Computed values

r2SCAN predicts that Cs4RuO4 in I4/m (remark: not the ground state) has a highest spin moment of any atom of 1.154 μB.
r²SCAN+D3(BJ) predicts that Te_I (site 3 of 3) in Ti₂BrI₅ in Amm2 (substituted fraction x = 1/20) has a highest spin moment of any atom of 0.924 μB.
r²SCAN+D3(BJ) predicts that the (100) surface of Cs2ReFBr5 in I4mm (7.5 Å film) (remark: not the ground state) has a highest spin moment of any atom of 1.621 μB.
PBEsol gives MnSb2Te4 in P-1 (remark: not the ground state; doubtful: the moment doesn't fit the electron count, so bands are partly filled on this k-mesh) a highest spin moment of any atom of 4.198 μB.
HSE06 gives C_O (site 3 of 4) in monoclinic lanthanum orthotantalate (6.25% C substitution) (remark: doubtful) a highest spin moment of any atom of 1.078 μB.
PBEsol predicts that Hᵢ⁰ in LiCl (lithium chloride) in P6₃/mmc (supercell size: 48 atoms) (remark: doubtful) has a highest spin moment of any atom of 0.304 μB.
LDA predicts that MnPd2O6 in P-31m has a highest spin moment of any atom of 2.528 μB.
r²SCAN+rVV10 predicts that FeOBr (iron(III) oxide bromide) in P2/c has a highest spin moment of any atom of 3.839 μB.
r²SCAN+SOC gives Ba₂TbNbO₆ in I4/m a highest spin moment of any atom of 5.762 μB and a largest single-atom μ_orb (magnitude) of 0.366 μB.
HSE03 predicts that Ta_Mo⁰ (site 2 of 2) in VMo₂TaS₈ in P3m1 (supercell size: 36 atoms) has a highest spin moment of any atom of 1.113 μB.
PBEsol gives a (110)-oriented film of Cs₂TlMnCl₆ (slab thickness of about 8 Å, indexed in the ordered cell, Cl atoms nearest the surface replaced with F) (remark: doubtful) a highest spin moment of any atom of 3.201 μB.
r2SCAN predicts that As_In⁰ (site 1 of 2) in InGa₂N₂As in P3m1 (supercell size: 48 atoms) has a highest spin moment of any atom of 0.000 μB.
rVV10 predicts that a freestanding sheet of AgCrP₂S₆ (silver chromium thiophosphate) in P2/c (2-layer stack) (remark: not the ground state) has a highest spin moment of any atom of 2.760 μB.
r²SCAN+D3(BJ)-ATM gives BGe₁₁N₁₆ in P1 a highest spin moment of any atom of 0.279 μB.
HSE06 predicts that a (112̄0)-oriented surface of BaMnP₂Se₈ in P3̄ (9.1 Å thick) has a highest spin moment of any atom of 4.055 μB.
PBEsol gives VMoF₆ in P4/mmm a highest spin moment of any atom of 2.230 μB.
r2SCAN predicts that a (110)-oriented surface of MoGaO₄ in I4₁md (4.6 Å thick) has a highest spin moment of any atom of 0.520 μB.
HSE06 predicts that a (100)-oriented surface of HoSF in P4/nmm (5.6 Å thick) has a highest spin moment of any atom of 3.986 μB.
rVV10+U gives orthorhombic CuGeO3 in Pmma (remark: not the ground state) a highest spin moment of any atom of 0.711 μB.
HSE06 gives a (112̄0)-oriented film of BaMoF₆ (slab thickness of about 11 Å, indexed in the ordered cell, F atoms nearest the surface replaced with H) a highest spin moment of any atom of 1.781 μB.
MVS gives IrNi₃Cu₂ in P3̄m1 (remark: doubtful) a highest spin moment of any atom of 0.968 μB.
LDA+SOC gives PbSb2O6-type manganese(II) antimonate a highest spin moment of any atom of 4.487 μB and a largest single-atom μ_orb (magnitude) of 0.000 μB. In the lab, MnSb2O6 (P321) shows an ordered moment of 4.12 μB (for Mn, 6 K, neutron powder diffraction).
LDA gives ScVCr₂O₆ in R3 a highest spin moment of any atom of 2.588 μB.
r²SCAN+D3(BJ) gives Na substituting for Ta in Ta2O5 in Cmmm (1 in 8) a highest spin moment of any atom of 0.743 μB.